First-principles data

rhombohedral InNaLi2Cl6 (R3), fixed Li2AgInCl6 cell by r2SCAN => static ε_r 8.3
orthorhombic CaSiPAs (I212121) by PBEsol (remark: doubtful) => static ε_r 24.2
α-quartz germanium dioxide, +0.8% strain applied along the [1-100] axis by r2SCAN => static ε_r 5.9 [experimental value: unstrained GeO2 (P42/mnm): static permittivity 14.5 (single crystal, in the basal plane, infrared reflectance)]
tetragonal GaInZnS4 (I-4) by PBEsol => static ε_r 9.8